Computed values

SnGe4Si7 [P3m1], +1.5% biaxial strain in the (0001) plane / vdW-DF2 / energy relative to the unstrained cell 4.221 meV/atom / mean in-plane stress, positive in tension 1.941 GPa
Ag$_{3}$Cu$_{3}$Al [R3m] / EAM (force field) / bulk modulus 113 GPa
LaIn$_{2}$O$_{4}$ [Cmcm] / vdW-DF-cx / density of states within about 0.4 eV of the Fermi level 0.233 states/eV per atom
Hf$_{3}$VCo$_{4}$ [P4/mmm], (001) biaxial strain, ε = +2% / HSE06 / density of states within about 0.2 eV of the Fermi level 0.284 states/eV per atom / spin polarisation near the Fermi level 50.12 % / largest spin moment on one atom 1.666 μB
ReAu$_{3}$Cu [C2/c], (100) biaxial strain, ε = -3% / r2SCAN (remark: doubtful: the cells may differ in a second way, such as a distortion that only some of them made, so their differences needn't come from the stated change) / magnetic moment 0.44 μB/atom
Sr5PbS6 [P-31m] / PBEsol / calculated smallest direct gap 2.683 eV
Sr$_{4}$MgZn$_{3}$Ge$_{4}$ [C2/m] / r2SCAN / volume 25.2 Å³/atom
Al2B4N3As3 [Amm2] / r2SCAN / electron effective mass 0.43 m_e
LiBrF$_{6}$ [R-3m] / AM05 (remark: doubtful) / electron effective mass 2.19 m_e
Pd2CuIn [P4/mmm], +1% biaxial strain in the (110) plane / WC (remark: doubtful) / mean Fermi velocity 5.805 10⁵ m/s
SiSe$_{2}$ [P-3m1], (0001) biaxial strain, ε = +1.5% / r²SCAN+D3(BJ) / electron effective mass 0.32 m_e
Ba2ZnWO6 [Fm-3m] / HSE06 / volume 13.4 Å³/atom [observed: volume 13.37 Å³/atom (diffraction)]
Hf4Nb4Mo [I4/mmm], +2.4% uniaxial strain along [100], other dimensions held / optPBE-vdW / density of states within about 0.2 eV of the Fermi level 1.487 states/eV per atom
HfTi$_{2}$Si$_{3}$ [C2/c] / MS-PBEl / density of states within about 0.4 eV of the Fermi level 0.398 states/eV per atom
Na2ZnSiTe4 [I-4] / r2SCAN / hole mass (harmonic mean over directions) 0.455 m_e
ZnSnSeTe [P3m1] / SCAN (remark: doubtful: it includes the strain energy of another functional's geometry) / formation energy -0.33 eV/atom
Kr [P6$_{3}$/mmc] / r²SCAN+D3(BJ) / volume 46.3 Å³/atom
TaNbCo$_{3}$Ni$_{3}$ [Amm2] / LDA / magnetic moment 0.00 μB/atom
Cu$_{4}$Ag$_{2}$Al$_{9}$ [C2] / PBEsol / volume 14.7 Å³/atom
Hf3Zr3PtCu [R3] / HSE12s+SOC / volume 20.0 Å³/atom
PdNb$_{2}$S$_{6}$ [C2/m] / r²SCAN+D3(BJ) / lattice constant a 11.80 Å / lattice constant b 3.276 Å / lattice constant c 9.940 Å / density 4.640 g/cm³ / mean distance to the nearest neighbour 2.399 Å / β of the conventional cell 115.5 °
NbCr$_{2}$B$_{4}$ [Immm] / r2SCAN / density of states within about 0.2 eV of the Fermi level 0.638 states/eV per atom
V$_{2}$WMn$_{2}$ [R-3m] / LAK / density of states within about 0.2 eV of the Fermi level 0.762 states/eV per atom
Ca2HfTiO6 [I4/m], +0.8% uniaxial strain along [100] / r2SCAN / calculated band gap 3.41 eV